DFT results

PBEsol run on intermetallic TiNi6Cd in P4/mmm (remark: without LO-TO splitting) finished: maximum zone-center phonon frequency (no LO-TO splitting) = 283 1/cm
MACE-MPA-0 (machine-learned potential) run on Zr4CuZn in P4/mmm (remark: without LO-TO splitting) finished: maximum zone-center phonon frequency (no LO-TO splitting) = 180 1/cm
r2SCAN run on LuIn3GaN5 (lutetium indium gallium nitride) in R3m (remark: without LO-TO splitting) finished: maximum zone-center phonon frequency (no LO-TO splitting) = 672 1/cm
r2SCAN run on intermetallic Pd2Cu2InSn in I4mm (remark: without LO-TO splitting) finished: maximum zone-center phonon frequency (no LO-TO splitting) = 202 1/cm
r2SCAN run on Li2InGaO4 (lithium indium gallium oxide) in I-4, P = 3 GPa (remark: without LO-TO splitting) finished: maximum zone-center phonon frequency (no LO-TO splitting) = 674 1/cm
PBEsol run on AgGaI4 (silver gallium iodide) in I-4 (remark: without LO-TO splitting) finished: maximum zone-center phonon frequency (no LO-TO splitting) = 213 1/cm
PBEsol run on Mg2Cd4TeSSe4 in C2/m (remark: without LO-TO splitting) finished: maximum zone-center phonon frequency (no LO-TO splitting) = 241 1/cm
PBEsol run on intermetallic CoCu2In2 in P3m1 (remark: without LO-TO splitting) finished: maximum zone-center phonon frequency (no LO-TO splitting) = 224 1/cm
BEEF-vdW run on D022 TaNi3 in I4/mmm, -1.2% biaxial strain in the (001) plane (remark: without LO-TO splitting) finished: maximum zone-center phonon frequency (no LO-TO splitting) = 254 1/cm
rVV10 run on LuScSe2BrCl in Pmm2, constrained to the LuScS2BrCl lattice (remark: without LO-TO splitting) finished: maximum zone-center phonon frequency (no LO-TO splitting) = 287 1/cm
r2SCAN+D4 run on cubic perovskite SrSiO3, P = 10 GPa (remark: without LO-TO splitting) finished: maximum zone-center phonon frequency (no LO-TO splitting) = 694 1/cm
SG4 run on rock-salt ZrC in Fm-3m, +2% uniaxial strain along [111] (remark: without LO-TO splitting) finished: maximum zone-center phonon frequency (no LO-TO splitting) = 450 1/cm [experiment: unstrained ZrC (Fm-3m): zone-centre TO phonon = 13 THz (zone-centre optical mode, TO and LO not distinguished)]
PET-OMat-S (machine-learned potential) run on intermetallic BaSr2In in I4/mmm (remark: without LO-TO splitting) finished: maximum zone-center phonon frequency (no LO-TO splitting) = 102 1/cm
r2SCAN run on intermetallic RbIn2 in Imma, constrained to the CsIn2 lattice (remark: without LO-TO splitting) finished: maximum zone-center phonon frequency (no LO-TO splitting) = 100 1/cm
PET-OMat-S (machine-learned potential) run on CaFe2Si2 (calcium iron silicide) in I4/mmm, uniaxially strained by +2% along [100] (remark: without LO-TO splitting) finished: maximum zone-center phonon frequency (no LO-TO splitting) = 400 1/cm
rVV10 run on Sn3CuO4 (tin copper oxide) in Amm2 (remark: without LO-TO splitting) finished: maximum zone-center phonon frequency (no LO-TO splitting) = 509 1/cm
r2SCAN run on NaAlVO4 (sodium aluminum vanadium oxide) in I-4 (remark: without LO-TO splitting) finished: maximum zone-center phonon frequency (no LO-TO splitting) = 874 1/cm
optPBE-vdW run on AgBi3S6 (silver bismuth sulfide) in P-1, uniaxially strained by +0.8% along [010] (remark: without LO-TO splitting) finished: maximum zone-center phonon frequency (no LO-TO splitting) = 305 1/cm
PBEsol run on Ti3NbGa2N2 (titanium niobium gallium nitride) in P3m1 (remark: without LO-TO splitting) finished: maximum zone-center phonon frequency (no LO-TO splitting) = 607 1/cm
r2SCAN run on MgLaGe2 in P4/mmm (remark: without LO-TO splitting) finished: maximum zone-center phonon frequency (no LO-TO splitting) = 212 1/cm
AM05 run on Ca2TlIO6 in R3 (remark: without LO-TO splitting) finished: maximum zone-center phonon frequency (no LO-TO splitting) = 592 1/cm
HSE06 run on D019 Zr3Al (remark: without LO-TO splitting) finished: maximum zone-center phonon frequency (no LO-TO splitting) = 262 1/cm
HSE06 run on In5Al2As4P3 in R3m, sheared by +4.5% between the [1-100] and [0001] axes (remark: without LO-TO splitting) finished: maximum zone-center phonon frequency (no LO-TO splitting) = 438 1/cm
HSE06 run on MgScZr2N (magnesium scandium zirconium nitride) in P4/mmm (remark: without LO-TO splitting) finished: maximum zone-center phonon frequency (no LO-TO splitting) = 527 1/cm
r2SCAN+D3(BJ) run on RbICl2 in P6_3/mmc (remark: without LO-TO splitting) finished: maximum zone-center phonon frequency (no LO-TO splitting) = 282 1/cm
HSE06 run on MgRh2NiC (magnesium rhodium nickel carbide) in P4/mmm (remark: without LO-TO splitting) finished: maximum zone-center phonon frequency (no LO-TO splitting) = 482 1/cm
SOGGA run on intermetallic HfNi3 in Pm-3m (remark: without LO-TO splitting) finished: maximum zone-center phonon frequency (no LO-TO splitting) = 250 1/cm
LDA run on rutile GeO2, uniaxially strained by +2% along [110] (remark: without LO-TO splitting) finished: maximum zone-center phonon frequency (no LO-TO splitting) = 824 1/cm [experiment: unstrained GeO2 (rutile-type, P42/mnm): highest zone-centre phonon = 873 cm⁻¹ (300 K, micro-Raman spectroscopy)]
PBEsol run on Fe3Ge (iron germanide) in Fm-3m, uniaxially strained by +2.4% along [111] (remark: without LO-TO splitting) finished: maximum zone-center phonon frequency (no LO-TO splitting) = 271 1/cm
HSE06 run on KRb3Cl4F4 in Amm2, sheared by +5.4% between the [001] and [100] axes (remark: without LO-TO splitting) finished: maximum zone-center phonon frequency (no LO-TO splitting) = 485 1/cm
HSE06 run on PtRuNi2Si2 (platinum ruthenium nickel silicide) in P4mm (remark: without LO-TO splitting) finished: maximum zone-center phonon frequency (no LO-TO splitting) = 437 1/cm
r2SCAN+D3(BJ) run on TiMoReS6 (titanium molybdenum rhenium sulfide) in Cm, P = 4.5 GPa (remark: without LO-TO splitting) finished: maximum zone-center phonon frequency (no LO-TO splitting) = 441 1/cm